Mg4Ag3PtSb4 (P-43m, cubic); PET-OMAD-S (machine-learned potential); V/N 22.0 Å^3/atom
Rh; DFT (LDA); V/N 13.3 Å^3/atom; vs lab value: volume 13.75 Å³/atom (diffraction)
Ti4PdHg (P4/mmm, tetragonal); DFT (r2SCAN); V/N 17.0 Å^3/atom
V2WMoSi4 (Pmm2); MACE-MPA-0 (machine-learned potential); V/N 13.8 Å^3/atom
GaS (Pnnm, orthorhombic), under uniaxial strain of -1% in the [100] direction; DFT (r2SCAN); V/N 22.7 Å^3/atom; vs lab value: unstrained GaS (P63/mmc): volume 21.57 Å³/atom (diffraction)
InGaTe3 (Cmc21), +3% uniaxial strain along [100]; rVV10; V/N 33.7 Å^3/atom
CaInGe (P63/mmc, hexagonal); hybrid DFT (HSE06); V/N 24.4 Å^3/atom
SrCaBi4O8 (Cm, monoclinic); rVV10; V/N 18.0 Å^3/atom